DFT results

With G₀W₀@r2SCAN, we obtain for TlGe3SbTe5 [No. 160] (start: r²SCAN) a minimum direct G0W0 band gap (r2SCAN starting point) of 0.79 eV and a smallest vertical gap minus band gap by single-shot GW on r2SCAN orbitals of 0.12 eV.
Calculations on ordered Mg0.25Zn0.75Se [No. 121] (start: r²SCAN) with G₀W₀@r2SCAN yield a minimum direct G0W0 band gap (r2SCAN starting point) of 3.07 eV and a smallest vertical gap minus band gap by single-shot GW on r2SCAN orbitals of 0.00 eV.
Calculations on Cd2Zn2TeSe3 [No. 5] (start: r²SCAN) with G₀W₀@r2SCAN yield a minimum direct G0W0 band gap (r2SCAN starting point) of 1.99 eV and a smallest vertical gap minus band gap by single-shot GW on r2SCAN orbitals of 0.00 eV.
Experiment gives Bi2Te3 (R-3m) a smallest direct gap of 0.18 eV. Calculations on rhombohedral Bi2Te3 [No. 166] (start: r²SCAN) with G₀W₀@r2SCAN yield a minimum direct G0W0 band gap (r2SCAN starting point) of 0.73 eV and a smallest vertical gap minus band gap by single-shot GW on r2SCAN orbitals of 0.00 eV.
With G₀W₀@r2SCAN, we obtain for NaB3 [No. 127] (start: r²SCAN) a minimum direct G0W0 band gap (r2SCAN starting point) of 2.06 eV and a smallest vertical gap minus band gap by single-shot GW on r2SCAN orbitals of 0.00 eV.
In experiments on BiNbO4 (P-1), the optical gap is 3.36 eV (at an unstated temperature, by diffuse reflectance, on a polycrystal). Calculations on bismutocolumbite (BiNbO4) (start: r²SCAN) with G₀W₀@r2SCAN yield a minimum direct G0W0 band gap (r2SCAN starting point) of 4.60 eV and a smallest vertical gap minus band gap by single-shot GW on r2SCAN orbitals of 0.09 eV.
With G₀W₀@r2SCAN, we obtain for Sc2TiO5 [Cmc21] a minimum direct G0W0 band gap (r2SCAN starting point) of 5.57 eV and a smallest vertical gap minus band gap by single-shot GW on r2SCAN orbitals of 0.04 eV.
Calculations on CsV3O8 [P21/m] (start: r²SCAN) with G₀W₀@r2SCAN yield a minimum direct G0W0 band gap (r2SCAN starting point) of 3.76 eV and a smallest vertical gap minus band gap by single-shot GW on r2SCAN orbitals of 0.12 eV.
Calculations on CdGa4Sb4Se [R3m] (start: r²SCAN) with G₀W₀@r2SCAN yield a minimum direct G0W0 band gap (r2SCAN starting point) of 0.62 eV and a smallest vertical gap minus band gap by single-shot GW on r2SCAN orbitals of 0.00 eV.
Calculations on Si(CN2)2 [No. 224] (start: r²SCAN) with G₀W₀@r2SCAN yield a minimum direct G0W0 band gap (r2SCAN starting point) of 6.99 eV and a smallest vertical gap minus band gap by single-shot GW on r2SCAN orbitals of 0.00 eV.
Calculations on Cs2AgNbSe4 [No. 70] (start: r²SCAN) with G₀W₀@r2SCAN yield a minimum direct G0W0 band gap (r2SCAN starting point) of 3.41 eV and a smallest vertical gap minus band gap by single-shot GW on r2SCAN orbitals of 0.14 eV.
With G₀W₀@r2SCAN, we obtain for Ba4Hf3O10 [No. 139] (start: r²SCAN) a minimum direct G0W0 band gap (r2SCAN starting point) of 5.87 eV and a smallest vertical gap minus band gap by single-shot GW on r2SCAN orbitals of 0.13 eV.
With G₀W₀@r2SCAN, we obtain for CdInPS [No. 160] (start: r²SCAN) a minimum direct G0W0 band gap (r2SCAN starting point) of 1.64 eV and a smallest vertical gap minus band gap by single-shot GW on r2SCAN orbitals of 0.00 eV.
With G₀W₀@r2SCAN, we obtain for NaNd5Se8 [I-4] (remark: 4f levels left out) a minimum direct G0W0 band gap (r2SCAN starting point) of 2.81 eV and a smallest vertical gap minus band gap by single-shot GW on r2SCAN orbitals of 0.00 eV.
Calculations on K3NdAs2S8 [No. 15] (start: r²SCAN) with G₀W₀@r2SCAN (remark: 4f levels left out) yield a minimum direct G0W0 band gap (r2SCAN starting point) of 3.72 eV and a smallest vertical gap minus band gap by single-shot GW on r2SCAN orbitals of 0.16 eV.
With G₀W₀@r2SCAN, we obtain for CdSiN2 [Pna21] (start: r²SCAN) a minimum direct G0W0 band gap (r2SCAN starting point) of 3.58 eV and a smallest vertical gap minus band gap by single-shot GW on r2SCAN orbitals of 0.56 eV.
Calculations on In2GeSe [No. 122] (start: r²SCAN) with G₀W₀@r2SCAN yield a minimum direct G0W0 band gap (r2SCAN starting point) of 0.40 eV and a smallest vertical gap minus band gap by single-shot GW on r2SCAN orbitals of 0.00 eV.
As measured, Ga4As3P (alloy, F-43m) has a band gap of 1.72 eV (film, photoluminescence). With G₀W₀@r2SCAN, we obtain for Ga4As3P [P-43m] (start: r²SCAN) a minimum direct G0W0 band gap (r2SCAN starting point) of 1.79 eV and a smallest vertical gap minus band gap by single-shot GW on r2SCAN orbitals of 0.00 eV.
Calculations on Cs2Li2P2Se6 [C2/m] (start: r²SCAN) with G₀W₀@r2SCAN yield a minimum direct G0W0 band gap (r2SCAN starting point) of 3.53 eV and a smallest vertical gap minus band gap by single-shot GW on r2SCAN orbitals of 0.14 eV.
When Mg0.5Zn0.5O (alloy, P63mc) is measured, the band gap is 4.5 eV (film). With G₀W₀@r2SCAN, we obtain for ordered Mg0.5Zn0.5O [No. 156] (start: r²SCAN) a minimum direct G0W0 band gap (r2SCAN starting point) of 4.28 eV and a smallest vertical gap minus band gap by single-shot GW on r2SCAN orbitals of 0.00 eV.
With G₀W₀@r2SCAN, we obtain for SiSeS [No. 14] (start: r²SCAN) a minimum direct G0W0 band gap (r2SCAN starting point) of 4.50 eV and a smallest vertical gap minus band gap by single-shot GW on r2SCAN orbitals of 0.04 eV.
Calculations on La3Sb5O12 [No. 217] (start: r²SCAN) with G₀W₀@r2SCAN yield a minimum direct G0W0 band gap (r2SCAN starting point) of 5.12 eV and a smallest vertical gap minus band gap by single-shot GW on r2SCAN orbitals of 0.00 eV.
With G₀W₀@r2SCAN, we obtain for Ba2Y2O5 [C2/m] (start: r²SCAN) a minimum direct G0W0 band gap (r2SCAN starting point) of 5.01 eV and a smallest vertical gap minus band gap by single-shot GW on r2SCAN orbitals of 0.17 eV.
Calculations on Cs2S3 [No. 36] (start: r²SCAN) with G₀W₀@r2SCAN yield a minimum direct G0W0 band gap (r2SCAN starting point) of 3.44 eV and a smallest vertical gap minus band gap by single-shot GW on r2SCAN orbitals of 0.05 eV.